First-principles data

HSE06 predicts that the (100) surface plane of SrFeCoSi<sub>2</sub> [I-4m2] (film 7.9 angstroms in thickness) has a density of electronic states g(E) within roughly 0.2 eV on either side of the Fermi level of 0.179 states/eV per atom, a spin polarisation near the Fermi level of 92.74 % and a largest local magnetic moment (spin contribution) of 2.474 Bohr magnetons.
HSE06 predicts that Sb substituting for Te in SrAgTeF [P4/nmm] (1 in 8) (remark: doubtful) has a total magnetization of the cell of 1 Bohr magnetons.
r2SCAN gives a nickel atom occupying a copper lattice site (NiCu) in rhombohedral beta-CuCNS (sublattice concentration 1/8) a total magnetization of the cell of 0.997 Bohr magnetons and a largest local magnetic moment (spin contribution) of 0.722 Bohr magnetons.
HSE06+D3(BJ) predicts that a two-dimensional crystal of NbCoTe<sub>2</sub> [P3m1] (1L) (remark: doubtful) has an electron affinity of 4.32 eV.
TASK predicts that Ir substituting for Mg in orthorhombic MgSiN2 [Pna21] (1 in 8) has a calculated maximum bandgap in the neighbourhood of the Fermi energy of 1.363 eV and a calculated energy separation between the highest filled and lowest empty states of 1.363 eV. Measurements on undoped MgSiN2 (wurtzite-type superstructure, orthorhombic, Pna21) find a band gap of 5.6 eV (powder, X-ray absorption and emission spectroscopy).
r2SCAN predicts that Cd<sub>2</sub>HgS<sub>2</sub>Se [Cmc2<sub>1</sub>] has a formation enthalpy of -0.62 eV per atom.
PBEsol gives Hf<sub>2</sub>Nb<sub>2</sub>TaTi<sub>3</sub>C<sub>8</sub> [P1] a density of electronic states g(E) within roughly 0.4 eV on either side of the Fermi level of 0.269 states/eV per atom, a highest phonon frequency at q = 0 for the cell used in the calculation of 742.7 cm^-1 and a formation energy referenced to the C2/m phases of HfNbTi<sub>2</sub>C<sub>4</sub> and HfNbTa<sub>2</sub>C<sub>4</sub> of -11.93 meV/atom.
r2SCAN gives a gold atom occupying a magnesium lattice site (AuMg) in MgAl<sub>2</sub>O<sub>4</sub> [Cmcm] (sublattice concentration 1/10) an energy of substitution of 8.47 eV.
r2SCAN+D3(BJ) gives a neutral sulfur monovacancy (VS) (site 6 of 8) in W<sub>2</sub>TiMoS<sub>8</sub> [P3m1] (simulation box of 48 atoms) a density of electronic states g(E) within roughly 0.4 eV on either side of the Fermi level of 0.155 states/eV per atom.
EAM (force field) gives Ni8Cu3 [C2/m] (remark: without LO-TO splitting) a highest phonon wavenumber at q = 0 (without LO–TO splitting) of 285 cm^-1.
SOGGA gives Zn substituting for Si (4-fold site) in La2TiRh4Si3 [C222] (1 in 9) a density of electronic states g(E) within roughly 0.4 eV on either side of the Fermi level of 0.715 states/eV per atom.
r2SCAN gives a neutral oxygen monovacancy (VO) in Sr<sub>3</sub>AlO [Pm-3m] (simulation box of 40 atoms) a density of electronic states g(E) within roughly 0.4 eV on either side of the Fermi level of 0.685 states/eV per atom.
HSE06 gives Hf<sub>4</sub>AuS<sub>8</sub> [F-43m] a calculated bandgap energy of 0.00 eV.
PBEsol gives the (10-10) surface plane of delafossite CuGaO<sub>2</sub> (film 6.9 angstroms in thickness) an electron work function of 5.65 eV.
PET-OMAD-S (machine-learned potential) gives SrCaCd<sub>2</sub>P<sub>3</sub> [Cm] a bulk modulus B<sub>0</sub> of 56 GPa.
optPBE-vdW gives a neutral arsenic monovacancy (VAs) (site 2 of 3) in Ga<sub>7</sub>As<sub>3</sub>Sb<sub>4</sub> [Cm] (42-atom cell, chemical potentials of the pure elements) (remark: doubtful: it includes the strain energy of another functional's geometry) an E<sub>f</sub> of 1.82 eV.